Formula	Symmetry	Theory	Volume per atom [Å^3/atom]	experiment
PdFe2Cu2Ni2	P-1	DFT-PBEsol	11.6	-
Cu2Ag4ZnO8	I4/mmm	DFT-r2SCAN	14.3	-
Zr3NiLiCuAl3	P-62c	MACE-MPA-0 (machine-learned potential)	16.5	-
HfZrAu2	P4mm	OFR2	19.2	-
Hf6MnZn5	Immm	r²SCAN+rVV10	17.1	-
β-InSe	-	rev-vdW-DF2	30.1	-
Sr4Ni2Pt6Si3Ge5	Fmm2	DFT-r2SCAN	18.7	-
Ca3SnO	P4/mmm	DFT-PBEsol	21.8	Ca3SnO (Pm-3m): volume 22.59 Å³/atom (diffraction)
Hf4Cu4Ge2Si2BiSb3	Fmm2	DFT-PBEsol	18.0	-
BeZnSnGeP4	I-4	DFT-PBEsol	19.8	-
Y2Ir2O7	Fd-3m	r²SCAN-L	12.1	-
Ag2In2STe3	C2	DFT-HSE06	31.6	-
NaHSe	Ama2	PET-OMAD-S (machine-learned potential)	20.6	-
CoTeBr	C2/m	rVV10	23.7	-
HfTiN2	I41/amd	DFT (LDA)	10.3	-
MnCo5Ga6	Immm	DFT-PBEsol	11.6	-
NbWCo10Pt2Al2	Imm2	DFT-PBEsol	11.9	-
CeCrS3	Pnma	PET-OMat-S (machine-learned potential)	19.1	-
CsRb2Au3Sb2	R-3m	DFT-HSE06	35.4	-
Ag10Te4SeS	C2	PET-OMAD-S (machine-learned potential)	24.5	-
SnSSe	F-43m	DFT-HSE06	25.4	-
Ta4Pd	Fmmm	PET-MAD-S 1.6 (machine-learned potential)	17.3	-
WMo2Cr	P4mm	r²SCAN+rVV10	14.6	-
ZrBr2I2	C2/c	r²SCAN+D3(BJ)	36.8	-